First-principles data

When 2H-gallium phosphide (+1% uniaxial strain along [11-20]) is calculated with PBEsol, the V/N is 20.2 Å^3/atom. When unstrained GaP (F-43m) is measured, the volume is 20.24 Å³/atom (diffraction).
When Co3Ni3Pd2 (Pm) (+1% biaxial strain in the (001) plane) is calculated with MACE-MPA-0 (machine-learned potential), the V/N is 12.4 Å^3/atom.
When lutetium niobate (P-4m2) (at 10 GPa) is calculated with PBE, the V/N is 10.9 Å^3/atom.
We ran PBE on NaPS3 (C2/m) and found that its V/N is 25.2 Å^3/atom.
We ran PBE+D3(BJ) on S3Se5Sn3Ti (P3m1) and found that its V/N is 23.4 Å^3/atom.
When NaCuCl2 (Amm2) is calculated with PBEsol, the V/N is 19.2 Å^3/atom.
We ran MACE-MPA-0+D3(BJ) (machine-learned potential) on BiPSnZn (I2_12_12_1) (remark: doubtful: it relaxed to a cell whose proportions differ from the given one's by over 8%) and found that its V/N is 27.5 Å^3/atom.
We ran PBE on Ba2FeNbO6 (P4/mmm) (no spin) and found that its V/N is 13.0 Å^3/atom.
We ran PET-MAD-S 1.6 (machine-learned potential) on GeSi2N4 (Pm) (+1.6% biaxial strain in the (001) plane) and found that its V/N is 11.2 Å^3/atom.
We ran LDA on rock-salt rubidium chloride and found that its V/N is 32.4 Å^3/atom. Experimentally, it has a volume of 35.60 Å³/atom (diffraction).
When Cd5SSe2Te2 (R3m) (-0.5% uniaxial strain along [0001]) is calculated with Stillinger-Weber (force field), the V/N is 29.4 Å^3/atom.
We ran MACE-MPA-0 (machine-learned potential) on C2NbSi (P3m1) and found that its V/N is 12.3 Å^3/atom.
When AuCuSn2 (P-3m1) (+1.2% uniaxial strain along [0001]) is calculated with PET-OMat-S (machine-learned potential), the V/N is 21.7 Å^3/atom.
When AlCuNi6 (P4/mmm) is calculated with EAM (force field), the V/N is 11.5 Å^3/atom.
We ran SevenNet-l3i5 (machine-learned potential) on Ga4NP3 (Cm) (-1.2% biaxial strain in the (010) plane) and found that its V/N is 18.2 Å^3/atom.
We ran PBE on Co (Fm-3m) and found that its V/N is 10.9 Å^3/atom. In experiments on Co (Fm-3m), the volume is 11.13 Å³/atom (diffraction).